DFT results

YSc4AlN6 in P3m1 was studied in TPSSh, where its theoretical E_g (direct) equals 1.853 eV.
Within MN12-SX, Sc3Al3WO12 in R3 is found to have a theoretical E_g (direct) of 5.344 eV.
SnC in R3m was studied in r²SCAN50, where its theoretical E_g (direct) equals 4.279 eV.
triclinic Hg₄Cd₂Se₃S₃ in P1 (biaxial ε_∥ = +1%, (010) plane) was studied in DFT-HSE06, where its theoretical E_g (direct) equals 0.590 eV, its strain energy E_s equals 1.380 meV per atom and its mean in-plane normal stress in the tension-positive convention equals 0.935 GPa.
Within PBE0@PBE, ε-TeI₄ is found to have a theoretical E_g (direct) of 3.100 eV.
Within optB88-vdW, rhombohedral Ge₃AsO₄F₃ in R3 (at 8 GPa) is found to have a theoretical E_g (direct) of 3.502 eV.
orthorhombic ZnBa₂O₃ in Immm was studied in GW (G0W0 from HSE06), where its theoretical E_g (direct) equals 2.328 eV.
triclinic C₄H₈N₂O₂Se in P1̄ was studied in HSE06+D3, where its theoretical E_g (direct) equals 3.519 eV and its directional harmonic mean hole mass ⟨1/m_h*⟩⁻¹ equals 3.959 m_e.
orthorhombic C₅H₃At₂N in Fmm2 was studied in HSE06+D3(BJ), where its theoretical E_g (direct) equals 3.947 eV, its directional harmonic mean hole mass ⟨1/m_h*⟩⁻¹ equals 0.848 m_e, its Voigt–Reuss–Hill shear modulus equals 5.35 GPa, its isotropic Young's modulus in the Voigt–Reuss–Hill (VRH) scheme equals 14.04 GPa and its ν_VRH equals 0.312.
monoclinic Al₃Ga₃Sb₂PAs₃ in Cm (ε_[100] = -3%, uniaxial) was studied in GW (G0W0 from r²SCAN), where its theoretical E_g (direct) equals 1.831 eV.
Within MS-PBEl, HfTiS3Se in Cm (+5.4% shear strain between [001] and [010]) is found to have a theoretical E_g (direct) of 0.472 eV.
B1 YN (biaxial ε_∥ = -1%, (111) plane) was studied in GW (G0W0 from r²SCAN), where its theoretical E_g (direct) equals 1.182 eV. When unstrained YN (Fm-3m) is measured, the smallest direct gap is 1.45 eV (powder, optical absorption edge).